Simulation summary

## Hf3Zr3N2 (R32), 1 + 1 superlattice
SevenNet-l3i5 (machine-learned potential) results
Debye temperature derived from elastic moduli: 287.1 K

## 1T-niobium disulfide (P-3m1)
r2SCAN+D3(BJ) results
N(E) within ~0.4 eV of E$_{F}$: 0.520 states/eV per atom

## wurtzite gallium arsenide (P6$_{3}$mc)
MACE-MPA-0+D3(BJ) (machine-learned potential) results
C$_{44}$: 28.21 GPa
ν$_{VRH}$: 0.303
empirical Vickers hardness estimate: 5.235 GPa
polycrystalline longitudinal sound velocity: 4.840 km s⁻¹
aggregate shear-wave velocity V$_{S}$: 2.574 km s⁻¹
Debye temperature derived from elastic moduli: 301.3 K
observed: GaAs (F-43m): Poisson's ratio = 0.24, Knoop hardness = 7.35 GPa (Knoop microindentation), longitudinal speed of sound = 5.24 km/s, transverse speed of sound = 3.35 km/s (single crystal, 300 K, piezoelectrically active shear mode); GaAs (zincblende, F-43m): Debye temperature = 344 K (300 K)

## SnGeTe2, sheet, two layers, turned 180°, Sn over Ge
r2SCAN+rVV10 results
remark: doubtful
WF: 4.9 eV

## PtGeSe (P213)
PET-MAD-S 1.6 (machine-learned potential) results
enthalpy of formation: -0.6 eV atom⁻¹

## In$_{2}$SeS (P2/m), (1+1) SL
r2SCANh results
calculated bandgap energy: 1.9 eV

## Pt$_{2}$Ir$_{2}$PdV (Cm), (2+2) SL
r2SCAN results
N(E) within ~0.4 eV of E$_{F}$: 1.038 states/eV per atom

## Mo$_{2}$V$_{4}$MnTi (Pmmn), (2+2) SL
PET-OMat-S (machine-learned potential) results
bulk modulus: 184 GPa